Np (P4/nmm), +3% biaxial strain in the (001) plane, other dimensions held by DFT-r2SCAN => lowest zone-centre optic mode frequency (negative when imaginary) 59.94 cm^-1
α-PbO2-type SnO2 (Pbcn), -3% biaxial strain in the (100) plane by DFT-r2SCAN => mean atomic volume 11.6 Å³ per atom; vs measured: unstrained SnO2 (P42/mnm): volume 11.92 Å³/atom (diffraction)
AlAs2GaIn2P2 (P1) by PET-OMat-S (machine-learned potential) => total-energy difference E − E(ordered P2) 5.043 meV atom⁻¹
NiO6SSr (P312) by MACE-MPA-0+D3(BJ) (machine-learned potential) => mean atomic volume 11.8 Å³ per atom
C27H22N2O (P-1), under an applied pressure of 1 GPa by TASK => hole conductivity effective mass (directional harmonic mean) 2.388 m_0
Cu2Sb-type MnAlGe (P4/nmm), -2.25% biaxial strain in the (001) plane by optB88-vdW => density of states within about 0.2 eV of the Fermi energy 0.516 states/eV per atom, spin polarisation in the vicinity of the Fermi level -34.82 %, largest local magnetic moment (spin contribution) 1.821 Bohr magnetons; vs measured: unstrained MnAlGe (P4/nmm): ordered moment 1.4 μB (powder, for Mn, neutron diffraction)
AlMn4Ti (F-43m), ε_biax = -4.5% in the (111) plane by DFT-PBEsol => mean atomic volume 11.5 Å³ per atom
Pt2MoTeSe5 (Cm) by DFT-HSE06 => density of states within about 0.2 eV of the Fermi energy 0.122 states/eV per atom
Cr4WZr (Pmma) by DFT-PBEsol => ΔE_f 0.03 eV atom⁻¹
Ag2RbSe2Tl (P-3m1) by DFT (LDA) => calculated band gap 0.00 eV
Al4Cr (I4/m), non-spin-polarized by RPA@PBEsol (remark: doubtful: it includes the strain energy of another functional's geometry) => energy relative to the FM-initialized state 10.70 meV per Cr atom
Mo4CrMn3 (P4/mmm), +3% biaxial strain in the (001) plane by DFT-r2SCAN (remark: doubtful) => unit-cell parameter a 3.124 Å, c-axis length 11.85 Å, crystallographic density D_x 8.625 g cm⁻³, avg. NN distance r_NN 2.648 Å, shortest bond length from Cr to its first coordination sphere 2.635 Å, longest Cr–neighbour distance in the first coordination sphere 2.635 Å